Task: estimate the MACE-MPA-0 (machine-learned potential) result for monoclinic PdNi3Ge2Si2 (space group Pm) (+0.75% biaxial strain in the (010) plane).
Answer: mean atomic volume 13.6 Å³/atom

Task: estimate the PBE result for CdHgSe2 (space group P-4m2) (+1% biaxial strain in the (001) plane).
Answer: energy difference ΔE with respect to the unstrained lattice 0.612 meV atom⁻¹ and mean in-plane stress σ_∥ (positive = tensile) 0.343 GPa

Task: estimate the PBEsol result for α-MoSi2 (at 3 GPa).
Answer: mean atomic volume 13.1 Å³/atom
As measured, MoSi2 (I4/mmm) at ambient pressure has a volume of 13.42 Å³/atom (diffraction).

Task: estimate the PBE0 result for W3MoSe8 (space group Pmm2).
Answer: computed min. direct gap 2.237 eV

Task: estimate the PBE+D3(BJ) result for trigonal Al4TeSe2S (space group P3) (+1% biaxial strain in the (0001) plane).
Answer: electron band mass 0.47 m_e

Task: estimate the PET-OMat-S+D3(BJ) (machine-learned potential) result for cubic Sc3InN4 (space group P-43m) (+1% biaxial strain in the (111) plane, other dimensions held).
Answer: energy difference ΔE with respect to the unstrained lattice 2.897 meV atom⁻¹ and mean in-plane stress σ_∥ (positive = tensile) 3.075 GPa

Task: estimate the HSEsol result for tetragonal Bi2LuAlO6 (space group P4/mmm).
Answer: computed min. direct gap 0.467 eV

Task: estimate the PET-OMAD-S (machine-learned potential) result for hexagonal TiSiC2 (space group P6_3mc) (+2% biaxial strain in the (0001) plane, other dimensions held) (remark: without LO-TO splitting).
Answer: ω_max(Γ) 752 cm^-1

Task: estimate the r²SCAN+D3(BJ) result for rhombohedral MoReS4 (space group R3m) (at 3 GPa).
Answer: mean atomic volume 16.9 Å³/atom

Task: estimate the PBEsol result for tetragonal MnFePdNi5 (space group P4/mmm).
Answer: electronic DOS in a window of about ±0.2 eV centered on the Fermi energy 0.761 states/eV per atom, spin polarization P close to the Fermi level -35.82 % and highest spin moment of any atom 3.249 μ_B

Task: estimate the PET-OMat-S (machine-learned potential) result for tetragonal Fe2Co3Pd3 (space group P4mm).
Answer: Hill-averaged shear modulus G_H 71.27 GPa, aggregate Young's modulus Y (VRH) 181.5 GPa, elastic tensor component C11 186.5 GPa, elastic tensor component C12 99.37 GPa, elastic tensor component C13 109.3 GPa and elastic tensor component C33 192.8 GPa

Q: What does PBE give for tetragonal Pb2HfSnO6 (space group P4/mmm)?
A: The electron band mass is 0.31 m_e.

Task: estimate the PBE result for Sr2CuO3 (space group Immm) (-1.6% biaxial strain in the (001) plane).
Answer: lattice parameter a 3.495 angstrom, b 3.914 angstrom, c lattice constant 12.84 angstrom, mass density 5.423 g/cm³, mean nearest-neighbour (NN) spacing 2.163 angstrom and d_min(Cu–first shell) 1.957 angstrom
In experiments on Sr2CuO3 (Immm), a = 3.496 Å (X-ray powder diffraction, on the paper's own axes).

Task: estimate the MACE-MPA-0 (machine-learned potential) result for SrTiO3 (space group P4mm).
Answer: mean atomic volume 12.3 Å³/atom
In the lab, SrTiO3 (Pm-3m) shows a volume of 11.91 Å³/atom (diffraction).

Q: What does PET-OMAD-S+D3(BJ) (machine-learned potential) give for Pb2AlTaO6 (space group P4/mmm) (-1% biaxial strain in the (001) plane)?
A: The mean atomic volume is 11.8 Å³/atom.

Q: What does PBE0@PBE give for zircon-type YAsO4 (space group I41/amd) (+1.6% uniaxial strain along [100])?
A: The computed bandgap is 6.36 eV.

Q: What does PBE give for orthorhombic CrMoN2 (space group Pnnm) (remark: doubtful: the cells may differ in a second way, such as a distortion that only some of them made, so their differences needn't come from the stated change)?
A: The electronic DOS in a window of about ±0.4 eV centered on the Fermi energy is 0.628 states/eV per atom and the E − E(Cc ordering) is 4.330 meV atom⁻¹.

Task: estimate the r²SCAN result for orthorhombic Si7C (space group Amm2) (-1.2% biaxial strain in the (001) plane).
Answer: lattice parameter a 3.600 angstrom, b 7.267 angstrom, c lattice constant 10.49 angstrom, mass density 2.526 g/cm³, mean nearest-neighbour (NN) spacing 2.133 angstrom and d_min(Si–first shell) 1.986 angstrom

Q: What does PBE give for Mo2Nb4C3N3 (space group P3m1)?
A: The mass density is 8.361 g/cm³, the mean nearest-neighbour (NN) spacing is 2.181 angstrom, the lattice parameter a is 2.986 angstrom, the c lattice constant is 16.50 angstrom and the average of the 6 shortest interatomic distances from the Mo site is 2.176 angstrom.

Task: estimate the PBEsol result for tetragonal Cu2CoSiTe4 (space group I-42m) (remark: not the ground state; doubtful: it includes the strain energy of another functional's geometry).
Answer: formation energy per atom 0.08 eV/atom

Q: What does GFN1-xTB (tight binding) give for WMo3S8 (space group P63/mmc) (remark: doubtful: it relaxed to a cell whose proportions differ from the given one's by over 8%)?
A: The mean atomic volume is 17.6 Å³/atom.

Task: estimate the PET-OMat-S (machine-learned potential) result for trigonal HgCd3S3Se (space group P3m1).
Answer: bulk modulus 50 GPa

Task: estimate the SevenNet-l3i5 (machine-learned potential) result for orthorhombic Ni2PI (space group Pmn2_1).
Answer: bulk modulus 73 GPa

Task: estimate the bond-order (force field) result for cinnabar-phase CdTe (-3% biaxial strain in the (10-10) plane).
Answer: energy difference ΔE with respect to the unstrained lattice 12.06 meV atom⁻¹ and mean in-plane stress σ_∥ (positive = tensile) -2.185 GPa

Task: estimate the LDA result for trigonal W2Se3Te (space group P3m1) (P3m1 order with 20% unlike pairs).
Answer: computed bandgap 0.71 eV

Task: estimate the PBE+D3(BJ) result for trigonal WMoS3Se (space group P3m1) (remark: doubtful).
Answer: static dielectric constant κ 12.9

Q: What does PBE+D3(BJ) give for orthorhombic Bi2Se3 (space group Pnma) (-2.4% biaxial strain in the (010) plane)?
A: The lattice parameter a is 11.38 angstrom, the b is 4.199 angstrom, the c lattice constant is 11.16 angstrom, the mass density is 8.162 g/cm³, the mean nearest-neighbour (NN) spacing is 2.819 angstrom and the d_min(Se–first shell) is 2.765 angstrom.
When Bi2Se3 (Pnma) is measured, a = 11.83, b = 4.09, c = 11.62 Å (diffraction, on the paper's own axes). When unstrained Bi2Se3 (R-3m) is measured, the density is 7.51 g/cm³ (298 K).

Q: What does SevenNet-l3i5 (machine-learned potential) give for spinel Sn3N4?
A: The mean atomic volume is 13.7 Å³/atom.

Task: estimate the PBE result for Si5Ge3 (space group P-43m).
Answer: Poisson's ratio (Hill) 0.209, empirically estimated Vickers hardness 8.491 GPa, v_L (polycrystal) 6.676 km/s, S-wave velocity of the polycrystalline material 4.049 km/s and Θ_D (elastic) 477.7 K

Task: estimate the PBE result for Mn2Au (space group I4/mmm) (remark: not the ground state).
Answer: mean atomic volume 15.3 Å³/atom
When Mn2Au (I4/mmm) is measured, the volume is 15.76 Å³/atom (diffraction).

Q: What does PBE+D3(BJ) give for hexagonal AgGaSeTe (space group P-6m2)?
A: The mass density is 6.182 g/cm³, the mean nearest-neighbour (NN) spacing is 2.611 angstrom, the lattice parameter a is 3.709 angstrom, the c lattice constant is 17.32 angstrom and the average of the 4 shortest interatomic distances from the Ag site is 2.771 angstrom.

Q: What does MACE-MPA-0 (machine-learned potential) give for rutile GeO2 (space group P4_2/mnm)?
A: The elastic tensor component C44 is 138.6 GPa, the Poisson's ratio (Hill) is 0.238, the v_L (polycrystal) is 7.955 km/s, the S-wave velocity of the polycrystalline material is 4.666 km/s and the Θ_D (elastic) is 721.5 K.
When it is measured, the C44 is 161.5 GPa (rutile structure, 298 K), the Poisson's ratio is 0.26 (tetragonal), the longitudinal speed of sound is 8.56 km/s (rutile, 293 K, Hill average of single-crystal elastic constants, ultrasonic pulse), the transverse speed of sound is 4.902 km/s (rutile, 293 K, Hill average of single-crystal elastic constants, ultrasonic pulse) and the Debye temperature is 773.3 K (rutile, 293 K, from elastic constants, Hill average of single-crystal elastic constants, ultrasonic pulse).